Relaxed structures from a DFT study of Si on Bi's site in Bi2Te3 (R-3m)

They can include metastable forms and reference structures, such as a clean host or a free molecule. Learned potentials proposed many of the starting structures, and made any amorphous part.

A periodic cell (Bi19SiTe30, charge -1), relaxed in r2SCAN+rVV10 with forces of up to 0.10 eV/Å left:
50
Lattice="-10.9873 3.8061 0 -2.1975 6.3435 -10.4599 -2.1975 -8.8809 -10.4599" pbc="T T T"
Te -4.396 -2.531 -20.911
Bi -13.188 -0.01 -18.852
Bi -8.737 0.05 -18.902
Te -10.981 -1.273 -17.121
Te -6.611 -1.296 -17.133
Te -13.188 2.524 -17.137
Te -13.168 -2.492 -14.259
Te -8.771 -2.48 -14.26
Te -4.367 -2.488 -14.286
Te -10.909 1.332 -14.254
Te -6.576 1.316 -14.25
Te -13.189 5.127 -14.265
Te -8.805 5.098 -14.236
Bi -10.98 -3.785 -12.521
Bi -6.577 -3.797 -12.539
Bi -13.146 0.035 -12.546
Bi -4.396 0.02 -12.526
Bi -11.049 3.785 -12.454
Bi -6.598 3.844 -12.51
Bi -13.202 7.645 -12.517
Bi -8.72 0.002 -12.447
Te -8.788 -5.077 -10.471
Te -4.381 -5.011 -10.478
Te -10.989 -1.268 -10.47
Te -6.522 -1.32 -10.451
Te -4.402 2.528 -10.454
Te -6.598 6.348 -10.453
Te -2.275 -1.299 -10.426
Te -8.801 2.547 -10.44
Te -10.99 6.344 -10.43
Bi -2.224 -6.308 -8.42
Bi -8.739 -2.546 -8.43
Bi -6.596 1.169 -8.419
Bi -2.228 1.188 -8.424
Bi -11.057 1.269 -8.425
Bi -4.397 5.04 -8.391
Bi -8.787 5.071 -8.379
Si -4.394 -2.534 -8.345
Te -6.421 -3.731 -6.797
Te -2.412 -3.726 -6.779
Te -4.42 -0.263 -6.76
Te -8.841 -0.049 -6.673
Te -6.599 3.726 -6.66
Te -2.228 3.737 -6.658
Te -11.017 3.756 -6.654
Te -2.182 -1.215 -3.772
Te -4.378 2.548 -3.809
Te -8.771 2.575 -3.804
Bi -6.598 1.264 -2.048
Bi -2.198 1.362 -1.971

A periodic cell (Bi19SiTe30, charge +1), relaxed in r2SCAN+rVV10:
50
Lattice="-10.9873 3.8061 0 -2.1975 6.3435 -10.4599 -2.1975 -8.8809 -10.4599" pbc="T T T"
Bi -8.775 -0.06 -18.867
Bi -13.191 -0.031 -18.868
Te -6.618 -1.364 -17.088
Te -10.992 -1.309 -17.132
Te -13.201 2.507 -17.132
Te -8.788 2.462 -17.067
Te -13.132 -2.519 -14.275
Te -8.756 -2.514 -14.255
Te -4.376 -2.483 -14.31
Te -11.007 1.326 -14.288
Te -13.175 5.16 -14.264
Te -6.6 1.324 -14.226
Bi -6.604 -3.755 -12.561
Bi -13.165 0.057 -12.593
Bi -10.977 -3.812 -12.495
Bi -8.775 -0.013 -12.455
Bi -4.392 0.019 -12.513
Bi -11.037 3.821 -12.529
Bi -6.624 3.832 -12.518
Bi -13.145 7.629 -12.477
Te -6.635 -1.274 -10.568
Te -13.139 2.564 -10.563
Te -8.763 -5.089 -10.454
Te -4.396 2.525 -10.477
Te -2.206 -8.851 -10.432
Te -11.004 -1.283 -10.432
Te -8.813 2.52 -10.438
Te -10.953 6.34 -10.447
Te -6.56 6.371 -10.443
Te -4.397 -4.422 -9.992
Bi -2.143 1.183 -8.552
Bi -8.813 -2.548 -8.482
Bi -6.663 1.171 -8.512
Bi -2.228 -6.401 -8.379
Bi -11.042 1.27 -8.442
Bi -8.741 5.049 -8.372
Bi -4.387 4.997 -8.377
Si -4.448 -3.024 -7.798
Te -4.413 -0.557 -7.053
Te -8.847 -0.042 -6.702
Te -6.584 3.676 -6.661
Te -2.199 3.681 -6.688
Te -10.992 3.769 -6.694
Te -2.327 -3.85 -6.575
Te -4.341 2.539 -3.87
Te -6.55 -1.195 -3.813
Te -2.165 -1.185 -3.769
Te -8.758 2.575 -3.797
Bi -6.539 1.291 -2.098
Bi -2.175 1.258 -2.114

A periodic cell (Bi19SiTe30, atomic moments summing to 0.6 μB), relaxed in r2SCAN+rVV10 with forces of up to 0.11 eV/Å left:
50
Lattice="-10.9873 3.8061 0 -2.1975 6.3435 -10.4599 -2.1975 -8.8809 -10.4599" pbc="T T T"
Te -4.396 -2.539 -20.895
Bi -8.749 -0.013 -18.901
Bi -13.183 -0.025 -18.834
Te -10.974 -1.281 -17.102
Te -6.611 -1.322 -17.114
Te -13.181 2.51 -17.118
Te -13.162 -2.517 -14.258
Te -8.765 -2.505 -14.253
Te -4.366 -2.499 -14.287
Te -13.201 5.124 -14.257
Te -10.926 1.307 -14.242
Te -6.582 1.308 -14.236
Te -8.805 5.087 -14.235
Bi -10.977 -3.806 -12.506
Bi -6.582 -3.795 -12.521
Bi -13.161 0.008 -12.549
Bi -8.749 -0.017 -12.455
Bi -4.402 0.002 -12.508
Bi -11.045 3.785 -12.464
Bi -6.603 3.822 -12.507
Bi -13.189 7.615 -12.492
Te -8.786 -5.089 -10.46
Te -10.989 -1.285 -10.459
Te -4.386 -4.941 -10.389
Te -6.515 -1.343 -10.44
Te -2.27 -1.318 -10.421
Te -8.799 2.537 -10.434
Te -4.408 2.517 -10.45
Te -10.986 6.331 -10.423
Te -6.589 6.338 -10.435
Bi -2.213 -6.37 -8.418
Bi -8.757 -2.548 -8.438
Bi -6.614 1.181 -8.421
Bi -2.21 1.182 -8.436
Bi -11.037 1.262 -8.429
Bi -4.391 5.021 -8.375
Bi -8.778 5.06 -8.362
Si -4.4 -2.653 -8.337
Te -6.395 -3.741 -6.831
Te -2.434 -3.731 -6.816
Te -4.423 -0.36 -6.845
Te -8.841 -0.055 -6.666
Te -11.011 3.75 -6.653
Te -6.596 3.709 -6.642
Te -2.221 3.714 -6.648
Te -2.179 -1.21 -3.755
Te -4.369 2.527 -3.81
Te -8.775 2.559 -3.787
Bi -6.589 1.264 -2.048
Bi -2.189 1.316 -2.003

A periodic cell (Bi37SiTe57, charge +1), relaxed in r2SCAN+rVV10:
95
Lattice="-4.3949 10.1496 -10.4599 -15.3822 3.8061 0 -4.3949 12.687 10.4599" pbc="T T T"
Bi -17.593 12.669 -8.439
Bi -13.226 12.67 -8.431
Bi -8.812 12.657 -8.429
Te -15.4 11.381 -6.756
Te -4.401 7.595 -6.749
Te -11.012 11.401 -6.729
Te -6.599 11.397 -6.732
Te -17.59 15.225 -6.747
Te -13.214 15.226 -6.727
Te -8.803 15.195 -6.72
Te -4.408 10.165 -3.77
Te -15.408 13.962 -3.758
Te -11.054 14.006 -3.776
Te -6.616 13.995 -3.78
Te -17.58 17.803 -3.779
Te -13.175 17.848 -3.825
Te -10.991 6.352 -3.732
Te -6.601 6.363 -3.734
Te -13.175 10.148 -3.737
Te -17.588 10.152 -3.75
Te -8.8 10.152 -3.741
Te -8.782 17.797 -3.736
Bi -4.391 5.068 -2.063
Bi -6.626 8.945 -2.073
Bi -17.553 12.718 -2.082
Bi -13.163 12.714 -2.079
Bi -19.788 16.529 -2.102
Bi -6.581 16.512 -2.052
Bi -11.023 16.561 -2.149
Bi -17.579 20.326 -2.073
Bi -13.127 20.343 -2.102
Bi -13.171 5.096 -2.025
Bi -8.78 5.102 -2.025
Bi -15.368 8.911 -2.044
Bi -10.986 8.868 -2.016
Bi -8.746 12.704 -2.028
Bi -15.453 16.494 -2.009
Bi -8.764 20.332 -2.016
Te -6.657 11.459 -0.128
Te -17.56 15.249 -0.129
Te -19.778 19.035 -0.056
Te -0.014 0.022 0.004
Te -10.991 3.821 0.006
Te -6.591 3.854 0.034
Te -2.221 3.863 0.028
Te -13.199 7.627 -0.007
Te -8.782 7.63 0.004
Te -15.42 11.408 -0.019
Te -10.98 11.418 0.009
Te -13.208 15.214 -0.008
Te -8.814 15.225 -0.027
Te -15.398 19.037 -0.025
Te -10.992 19.032 -0.013
Te -21.99 22.843 -0.02
Te -17.583 22.848 -0.011
Te -13.205 22.843 0.017
Te -4.426 8.267 0.432
Bi -6.698 13.896 1.858
Bi -15.403 13.999 1.904
Bi -17.529 17.709 1.86
Bi -15.417 6.34 2.043
Bi -11.017 6.358 2.016
Bi -17.629 10.145 2.038
Bi -13.231 10.16 2.004
Bi -8.819 10.181 1.952
Bi -11.046 13.958 2.026
Bi -8.801 17.749 2.019
Bi -13.181 17.767 2.012
Bi -19.813 21.509 2.019
Bi -11.016 21.545 2.014
Bi -15.422 21.558 2.05
Bi -6.614 6.313 2.061
Si -4.42 9.665 2.595
Te -19.807 15.936 3.245
Te -15.415 8.9 3.725
Te -10.982 8.921 3.685
Te -13.251 12.707 3.689
Te -8.803 12.709 3.681
Te -6.595 16.418 3.679
Te -15.394 16.486 3.663
Te -11.002 16.497 3.718
Te -17.619 20.214 3.683
Te -13.197 20.283 3.725
Te -6.53 8.879 3.816
Te -17.665 12.708 3.76
Te -15.394 11.469 6.717
Te -10.977 11.49 6.72
Te -6.567 11.522 6.724
Te -17.588 15.261 6.735
Te -13.183 15.254 6.746
Te -19.785 19.026 6.735
Te -8.799 15.312 6.783
Bi -15.382 13.999 8.434
Bi -11.016 13.963 8.486
Bi -6.553 13.991 8.488

A periodic cell (Bi37SiTe57, atomic moments summing to 0.6 μB), relaxed in r2SCAN+rVV10:
95
Lattice="-4.3949 10.1496 -10.4599 -15.3822 3.8061 0 -4.3949 12.687 10.4599" pbc="T T T"
Bi -17.591 12.678 -8.442
Bi -13.2 12.685 -8.437
Bi -8.802 12.664 -8.441
Te -13.156 15.24 -6.758
Te -8.788 15.211 -6.755
Te -4.394 7.595 -6.746
Te -15.382 11.402 -6.746
Te -10.993 11.408 -6.743
Te -6.592 11.406 -6.744
Te -17.567 15.221 -6.745
Te -4.39 10.159 -3.757
Te -6.585 6.349 -3.727
Te -10.99 6.351 -3.732
Te -17.583 10.146 -3.735
Te -13.181 10.153 -3.739
Te -8.788 10.162 -3.732
Te -15.374 13.969 -3.74
Te -10.958 13.952 -3.704
Te -6.603 13.969 -3.736
Te -17.576 17.774 -3.743
Te -13.188 17.767 -3.745
Te -8.793 17.776 -3.718
Bi -17.56 12.691 -2.059
Bi -19.774 16.506 -2.06
Bi -13.176 5.087 -2.022
Bi -8.778 5.086 -2.036
Bi -4.383 5.153 -1.971
Bi -15.366 8.887 -2.042
Bi -10.972 8.888 -2.037
Bi -6.576 8.898 -2.049
Bi -13.164 12.695 -2.044
Bi -8.721 12.662 -1.977
Bi -15.431 16.472 -1.991
Bi -10.988 16.499 -2.042
Bi -6.589 16.501 -2.028
Bi -17.58 20.313 -2.046
Bi -13.177 20.29 -2.034
Bi -8.785 20.313 -2.016
Te -0.006 0.012 0.006
Te -10.985 3.81 -0.003
Te -6.592 3.817 0
Te -2.196 3.824 0.01
Te -13.184 7.617 -0.007
Te -8.78 7.616 -0.019
Te -15.381 11.406 -0.023
Te -10.979 11.414 -0.003
Te -6.507 11.362 0.007
Te -17.648 15.181 -0.008
Te -13.199 15.214 -0.002
Te -8.793 15.208 0.006
Te -19.781 19.025 -0.019
Te -15.408 19.031 -0.002
Te -10.989 19.022 0.006
Te -21.983 22.833 -0.002
Te -17.581 22.835 -0.002
Te -13.198 22.829 0.003
Te -4.395 7.768 0.054
Bi -15.389 6.348 2.031
Bi -10.983 6.345 2.018
Bi -6.563 6.345 1.979
Bi -13.196 10.144 2.025
Bi -17.626 10.158 1.981
Bi -8.766 10.166 1.97
Bi -11.022 13.941 2.029
Bi -6.612 13.882 1.97
Bi -15.437 13.964 1.97
Bi -17.601 17.696 1.975
Bi -8.793 17.733 2.027
Bi -13.202 17.751 2.021
Bi -19.793 21.539 2.02
Bi -15.413 21.546 2.033
Bi -11.001 21.551 2.017
Si -4.413 10.069 2.067
Te -17.83 12.814 3.534
Te -19.789 16.154 3.5
Te -6.365 9 3.555
Te -15.404 8.906 3.71
Te -10.951 8.886 3.696
Te -13.231 12.682 3.709
Te -8.796 12.676 3.705
Te -6.582 16.43 3.703
Te -15.396 16.47 3.703
Te -11 16.482 3.72
Te -17.604 20.243 3.707
Te -13.191 20.281 3.721
Te -15.41 11.444 6.728
Te -10.982 11.432 6.729
Te -6.604 11.446 6.749
Te -17.588 15.235 6.75
Te -13.191 15.229 6.738
Te -19.783 19.014 6.726
Te -8.793 15.291 6.773
Bi -15.377 13.97 8.441
Bi -10.975 13.965 8.434
Bi -6.592 13.977 8.443

A periodic cell (Bi37SiTe57, charge -1), relaxed in r2SCAN+rVV10:
95
Lattice="-4.3949 10.1496 -10.4599 -15.3822 3.8061 0 -4.3949 12.687 10.4599" pbc="T T T"
Bi -17.582 12.69 -8.428
Bi -13.183 12.707 -8.419
Bi -8.792 12.688 -8.432
Te -4.393 7.605 -6.711
Te -15.38 11.418 -6.711
Te -10.989 11.424 -6.709
Te -6.595 11.426 -6.711
Te -17.572 15.237 -6.712
Te -8.786 15.243 -6.72
Te -13.15 15.261 -6.719
Te -10.984 6.34 -3.77
Te -6.58 6.336 -3.77
Te -17.574 10.143 -3.773
Te -13.175 10.147 -3.778
Te -8.784 10.156 -3.767
Te -4.383 10.151 -3.789
Te -10.953 13.945 -3.75
Te -15.364 13.964 -3.772
Te -6.594 13.958 -3.764
Te -17.568 17.769 -3.772
Te -13.183 17.756 -3.756
Te -8.791 17.764 -3.759
Bi -8.778 5.081 -2.054
Bi -15.373 8.877 -2.062
Bi -10.975 8.886 -2.054
Bi -6.575 8.886 -2.062
Bi -17.559 12.69 -2.068
Bi -13.153 12.692 -2.061
Bi -19.766 16.496 -2.063
Bi -10.997 16.477 -2.056
Bi -17.58 20.31 -2.059
Bi -13.188 20.276 -2.051
Bi -13.183 5.079 -2.044
Bi -4.383 5.161 -1.973
Bi -8.714 12.65 -1.971
Bi -15.433 16.462 -1.992
Bi -6.599 16.494 -2.048
Bi -8.795 20.302 -2.041
Te -15.383 3.814 0.005
Te -10.983 3.81 -0.005
Te -6.591 3.819 -0.006
Te -2.193 3.816 -0.002
Te -13.182 7.614 -0.01
Te -8.78 7.616 -0.023
Te -4.387 7.684 -0.012
Te -15.375 11.412 -0.022
Te -10.977 11.411 -0.006
Te -6.524 11.38 -0.01
Te -17.626 15.191 -0.017
Te -13.19 15.216 -0.005
Te -8.789 15.212 0.008
Te -19.778 19.026 -0.015
Te -15.395 19.03 -0.003
Te -10.983 19.026 0.008
Te -21.977 22.834 0
Te -17.579 22.84 0.001
Te -13.192 22.835 0.006
Bi -15.385 6.365 2.041
Bi -10.966 6.356 2.04
Bi -6.538 6.406 2.01
Bi -13.18 10.149 2.045
Bi -17.62 10.211 2.009
Bi -8.715 10.16 2.013
Bi -11.008 13.938 2.041
Bi -6.577 13.881 2.01
Bi -15.463 13.957 2.009
Bi -17.618 17.683 2.007
Bi -8.78 17.734 2.043
Bi -13.195 17.752 2.031
Bi -19.779 21.551 2.037
Bi -15.406 21.553 2.042
Bi -10.992 21.56 2.031
Si -4.403 10.153 2.093
Te -6.392 8.998 3.637
Te -17.785 12.806 3.635
Te -19.782 16.254 3.635
Te -15.403 8.916 3.744
Te -10.948 8.894 3.741
Te -13.225 12.688 3.745
Te -8.785 12.678 3.747
Te -6.58 16.447 3.745
Te -15.399 16.481 3.74
Te -17.6 20.256 3.743
Te -10.994 16.48 3.754
Te -13.192 20.293 3.754
Te -15.399 11.43 6.688
Te -10.98 11.421 6.696
Te -6.594 11.416 6.706
Te -17.577 15.224 6.705
Te -13.182 15.22 6.697
Te -8.786 15.248 6.716
Te -19.778 19.006 6.684
Bi -15.379 13.96 8.421
Bi -10.965 13.975 8.414
Bi -6.607 13.969 8.412

A periodic cell (Bi37SiTe57, charge +1), relaxed in r2SCAN+rVV10:
95
Lattice="-4.3949 10.1496 -10.4599 -15.3822 3.8061 0 -4.3949 12.687 10.4599" pbc="T T T"
Bi -17.581 12.679 -8.412
Bi -13.211 12.682 -8.418
Bi -8.804 12.669 -8.415
Te -4.405 7.607 -6.708
Te -15.397 11.396 -6.708
Te -11.012 11.413 -6.694
Te -6.602 11.415 -6.699
Te -17.589 15.241 -6.708
Te -13.218 15.243 -6.699
Te -8.811 15.211 -6.684
Te -10.992 6.343 -3.767
Te -6.605 6.352 -3.774
Te -17.581 10.145 -3.788
Te -13.177 10.14 -3.78
Te -8.798 10.146 -3.774
Te -4.408 10.154 -3.807
Te -15.417 13.949 -3.786
Te -11.052 13.987 -3.815
Te -6.616 13.98 -3.806
Te -17.58 17.794 -3.813
Te -13.167 17.842 -3.831
Te -8.784 17.776 -3.763
Bi -11.032 16.538 -2.159
Bi -4.4 5.066 -2.086
Bi -15.376 8.893 -2.065
Bi -6.636 8.932 -2.09
Bi -17.567 12.715 -2.095
Bi -13.183 12.706 -2.098
Bi -19.797 16.519 -2.117
Bi -6.591 16.503 -2.059
Bi -17.587 20.319 -2.085
Bi -13.146 20.339 -2.106
Bi -13.181 5.091 -2.038
Bi -8.794 5.087 -2.044
Bi -10.997 8.865 -2.033
Bi -8.759 12.694 -2.034
Bi -15.453 16.498 -2.034
Bi -8.772 20.321 -2.028
Te -6.645 11.459 -0.126
Te -17.547 15.26 -0.137
Te -19.774 19.038 -0.054
Te -0.012 0.015 0.005
Te -10.993 3.819 0.009
Te -6.593 3.859 0.028
Te -2.222 3.859 0.022
Te -13.202 7.63 -0.006
Te -8.785 7.627 -0.003
Te -15.414 11.409 -0.021
Te -10.985 11.423 0.008
Te -13.216 15.22 -0.008
Te -8.813 15.227 -0.016
Te -15.399 19.036 -0.023
Te -10.995 19.034 -0.015
Te -21.987 22.845 -0.012
Te -17.587 22.848 -0.01
Te -13.209 22.843 0.018
Te -4.417 8.238 0.43
Bi -6.683 13.907 1.871
Bi -15.399 14.005 1.924
Bi -17.527 17.709 1.881
Bi -11.003 6.368 2.029
Bi -13.214 10.169 2.024
Bi -8.806 10.192 1.956
Bi -11.034 13.972 2.04
Bi -13.174 17.779 2.028
Bi -8.794 17.763 2.035
Bi -19.799 21.519 2.04
Bi -11.005 21.555 2.032
Bi -15.405 6.349 2.054
Bi -6.607 6.326 2.079
Bi -17.608 10.143 2.052
Bi -15.413 21.564 2.061
Si -4.416 9.681 2.592
Te -19.793 15.956 3.288
Te -10.971 8.933 3.725
Te -13.252 12.723 3.723
Te -8.803 12.717 3.71
Te -6.596 16.428 3.711
Te -15.395 16.501 3.698
Te -17.618 20.22 3.72
Te -15.405 8.906 3.759
Te -6.527 8.902 3.812
Te -17.674 12.704 3.788
Te -11 16.512 3.754
Te -13.201 20.299 3.76
Te -15.401 11.451 6.681
Te -10.978 11.481 6.683
Te -6.573 11.497 6.704
Te -13.19 15.239 6.707
Te -17.588 15.256 6.702
Te -8.794 15.291 6.742
Te -19.786 19.001 6.698
Bi -15.393 13.986 8.417
Bi -11.023 13.961 8.464
Bi -6.566 13.977 8.472

A periodic cell (Bi19SiTe30, net moment 1 μB), relaxed in HSE06 with forces of up to 0.11 eV/Å left:
50
Lattice="-10.9873 3.8061 0 -2.1975 6.3435 -10.4599 -2.1975 -8.8809 -10.4599" pbc="T T T"
Te -4.396 -2.536 -20.892
Bi -8.741 -0.013 -18.907
Bi -13.182 -0.029 -18.84
Te -13.188 2.508 -17.157
Te -10.97 -1.288 -17.143
Te -6.605 -1.326 -17.145
Te -4.369 -2.498 -14.254
Te -13.165 -2.511 -14.225
Te -8.761 -2.504 -14.216
Te -10.937 1.299 -14.189
Te -6.582 1.305 -14.2
Te -13.19 5.121 -14.207
Te -8.811 5.083 -14.195
Bi -10.978 -3.806 -12.502
Bi -6.58 -3.783 -12.509
Bi -13.169 0.012 -12.54
Bi -4.404 0.001 -12.501
Bi -11.045 3.781 -12.452
Bi -6.605 3.823 -12.503
Bi -13.188 7.62 -12.487
Bi -8.745 -0.018 -12.448
Te -8.785 -5.09 -10.459
Te -10.986 -1.284 -10.458
Te -4.406 2.515 -10.45
Te -4.386 -4.936 -10.386
Te -6.522 -1.341 -10.445
Te -2.266 -1.31 -10.426
Te -8.8 2.532 -10.432
Te -10.99 6.329 -10.424
Te -6.589 6.342 -10.434
Bi -2.218 -6.37 -8.428
Si -4.395 -2.659 -8.351
Bi -8.754 -2.548 -8.444
Bi -6.62 1.172 -8.435
Bi -2.205 1.175 -8.447
Bi -11.043 1.266 -8.438
Bi -4.39 5.017 -8.378
Bi -8.78 5.054 -8.372
Te -6.38 -3.732 -6.87
Te -2.443 -3.732 -6.852
Te -4.427 -0.372 -6.894
Te -8.845 -0.057 -6.701
Te -11.009 3.75 -6.685
Te -6.6 3.701 -6.681
Te -2.219 3.711 -6.682
Te -4.366 2.548 -3.764
Te -8.774 2.556 -3.76
Te -2.175 -1.199 -3.709
Bi -6.589 1.265 -2.046
Bi -2.19 1.324 -1.995

A periodic cell (Bi19SiTe30, net moment 1 μB), relaxed in DD-RSH-CAM:
50
Lattice="-10.9873 3.8061 0 -2.1975 6.3435 -10.4599 -2.1975 -8.8809 -10.4599" pbc="T T T"
Te -4.397 -2.536 -20.893
Bi -8.742 -0.009 -18.896
Bi -13.182 -0.028 -18.829
Te -10.971 -1.292 -17.114
Te -6.607 -1.327 -17.116
Te -13.188 2.506 -17.128
Te -13.163 -2.509 -14.255
Te -4.367 -2.496 -14.286
Te -8.758 -2.499 -14.245
Te -10.933 1.304 -14.221
Te -6.581 1.308 -14.229
Te -13.191 5.123 -14.238
Te -8.813 5.086 -14.225
Bi -13.167 0.011 -12.55
Bi -10.977 -3.805 -12.514
Bi -6.579 -3.785 -12.52
Bi -8.745 -0.016 -12.458
Bi -4.404 -0.001 -12.512
Bi -11.045 3.781 -12.464
Bi -6.605 3.824 -12.516
Bi -13.187 7.62 -12.499
Te -8.786 -5.09 -10.46
Te -10.985 -1.284 -10.458
Te -4.407 2.515 -10.452
Te -4.387 -4.939 -10.39
Te -6.519 -1.344 -10.446
Te -2.267 -1.312 -10.426
Te -8.8 2.533 -10.432
Te -10.99 6.329 -10.424
Te -6.588 6.341 -10.435
Bi -2.218 -6.364 -8.415
Bi -8.753 -2.549 -8.432
Bi -6.618 1.17 -8.422
Bi -2.209 1.173 -8.434
Bi -11.045 1.264 -8.424
Bi -4.392 5.018 -8.367
Bi -8.781 5.054 -8.361
Si -4.397 -2.656 -8.342
Te -4.427 -0.373 -6.858
Te -6.385 -3.736 -6.839
Te -2.443 -3.731 -6.82
Te -8.846 -0.06 -6.67
Te -11.011 3.747 -6.656
Te -6.602 3.697 -6.652
Te -2.221 3.707 -6.653
Te -4.362 2.549 -3.796
Te -8.771 2.56 -3.79
Te -2.172 -1.198 -3.74
Bi -6.588 1.265 -2.057
Bi -2.188 1.324 -2.006

A periodic cell (Bi19SiTe30, charge +1), relaxed in HSE06:
50
Lattice="-10.9873 3.8061 0 -2.1975 6.3435 -10.4599 -2.1975 -8.8809 -10.4599" pbc="T T T"
Bi -8.771 -0.06 -18.871
Bi -13.192 -0.037 -18.877
Te -10.988 -1.31 -17.172
Te -13.203 2.498 -17.165
Te -6.617 -1.372 -17.121
Te -8.772 2.46 -17.087
Te -4.38 -2.474 -14.274
Te -11.008 1.329 -14.253
Te -13.144 -2.52 -14.232
Te -8.749 -2.511 -14.219
Te -6.599 1.336 -14.205
Te -8.755 5.136 -14.23
Te -13.173 5.159 -14.215
Bi -13.159 0.074 -12.589
Bi -10.977 -3.81 -12.487
Bi -6.611 -3.731 -12.547
Bi -4.398 0.024 -12.502
Bi -11.045 3.814 -12.514
Bi -6.623 3.836 -12.511
Bi -13.144 7.629 -12.467
Bi -8.761 -0.012 -12.446
Te -6.64 -1.273 -10.567
Te -13.131 2.572 -10.563
Te -8.764 -5.09 -10.453
Te -4.395 2.52 -10.476
Te -2.204 -8.85 -10.431
Te -10.995 -1.285 -10.43
Te -8.81 2.514 -10.438
Te -10.959 6.338 -10.449
Te -6.564 6.374 -10.44
Te -4.395 -4.398 -9.983
Bi -2.134 1.182 -8.567
Bi -8.813 -2.556 -8.489
Bi -6.672 1.165 -8.532
Bi -11.04 1.271 -8.454
Bi -2.227 -6.406 -8.382
Bi -8.744 5.047 -8.384
Bi -4.386 4.991 -8.387
Si -4.447 -3.027 -7.805
Te -4.421 -0.559 -7.109
Te -8.848 -0.045 -6.748
Te -6.592 3.671 -6.708
Te -2.202 3.68 -6.722
Te -10.991 3.769 -6.736
Te -2.334 -3.853 -6.6
Te -8.756 2.575 -3.756
Te -4.339 2.573 -3.814
Te -2.157 -1.2 -3.736
Bi -2.184 1.228 -2.125
Bi -6.535 1.288 -2.096

A periodic cell (Bi19SiTe30, atomic moments summing to 0.6 μB), relaxed in HSE06 with forces of up to 0.12 eV/Å left:
50
Lattice="-10.9873 3.8061 0 -2.1975 6.3435 -10.4599 -2.1975 -8.8809 -10.4599" pbc="T T T"
Te -4.396 -2.536 -20.893
Bi -8.742 -0.015 -18.912
Bi -13.182 -0.029 -18.846
Te -10.971 -1.29 -17.151
Te -6.604 -1.327 -17.153
Te -13.188 2.506 -17.162
Te -13.165 -2.509 -14.218
Te -8.76 -2.503 -14.209
Te -4.37 -2.498 -14.248
Te -10.938 1.297 -14.18
Te -6.581 1.307 -14.193
Te -13.186 5.121 -14.201
Te -8.81 5.085 -14.187
Bi -10.977 -3.803 -12.496
Bi -6.58 -3.78 -12.502
Bi -13.171 0.013 -12.533
Bi -4.402 0.002 -12.497
Bi -6.605 3.825 -12.496
Bi -13.188 7.621 -12.482
Bi -8.744 -0.016 -12.443
Bi -11.044 3.781 -12.446
Te -8.784 -5.09 -10.46
Te -10.986 -1.284 -10.457
Te -4.406 2.513 -10.451
Te -4.388 -4.937 -10.385
Te -6.522 -1.339 -10.445
Te -2.264 -1.309 -10.427
Te -8.8 2.531 -10.433
Te -10.99 6.328 -10.424
Te -6.59 6.344 -10.435
Bi -8.755 -2.55 -8.45
Bi -2.205 1.174 -8.452
Bi -2.217 -6.372 -8.434
Si -4.395 -2.659 -8.357
Bi -6.62 1.171 -8.44
Bi -11.043 1.265 -8.443
Bi -4.392 5.015 -8.385
Bi -8.779 5.052 -8.38
Te -6.378 -3.731 -6.878
Te -2.445 -3.734 -6.861
Te -4.428 -0.375 -6.9
Te -8.844 -0.059 -6.709
Te -11.008 3.749 -6.693
Te -6.601 3.701 -6.687
Te -2.22 3.712 -6.691
Te -8.775 2.559 -3.753
Te -4.366 2.55 -3.753
Te -2.176 -1.199 -3.702
Bi -6.59 1.267 -2.041
Bi -2.188 1.324 -1.991

A periodic cell (Bi19SiTe30, charge -1), relaxed in HSE06:
50
Lattice="-10.9873 3.8061 0 -2.1975 6.3435 -10.4599 -2.1975 -8.8809 -10.4599" pbc="T T T"
Bi -13.187 -0.015 -18.864
Bi -8.732 0.052 -18.909
Te -10.978 -1.277 -17.163
Te -6.606 -1.297 -17.172
Te -13.194 2.519 -17.179
Te -13.167 -2.484 -14.222
Te -8.77 -2.483 -14.22
Te -4.369 -2.484 -14.249
Te -10.922 1.32 -14.192
Te -6.578 1.314 -14.212
Te -13.18 5.123 -14.213
Te -8.804 5.097 -14.195
Bi -10.982 -3.78 -12.51
Bi -6.576 -3.784 -12.522
Bi -13.155 0.036 -12.53
Bi -4.398 0.022 -12.516
Bi -6.596 3.847 -12.503
Bi -13.205 7.649 -12.507
Bi -8.717 0 -12.435
Bi -11.046 3.783 -12.44
Te -2.198 -8.873 -10.451
Te -8.787 -5.075 -10.471
Te -4.386 -5.024 -10.482
Te -10.988 -1.267 -10.47
Te -6.535 -1.309 -10.457
Te -4.4 2.527 -10.456
Te -6.597 6.351 -10.454
Te -2.262 -1.291 -10.435
Te -8.802 2.542 -10.441
Te -10.99 6.342 -10.433
Bi -2.224 -6.307 -8.432
Bi -8.735 -2.55 -8.438
Si -4.393 -2.535 -8.364
Bi -6.593 1.164 -8.433
Bi -2.23 1.181 -8.439
Bi -11.06 1.263 -8.436
Bi -4.396 5.036 -8.401
Bi -8.79 5.067 -8.392
Te -6.41 -3.726 -6.833
Te -2.422 -3.725 -6.816
Te -4.421 -0.269 -6.799
Te -8.836 -0.052 -6.715
Te -6.602 3.723 -6.703
Te -2.227 3.733 -6.701
Te -11.022 3.751 -6.697
Te -8.776 2.581 -3.765
Te -4.375 2.57 -3.756
Te -2.178 -1.212 -3.733
Bi -6.6 1.266 -2.042
Bi -2.194 1.37 -1.959
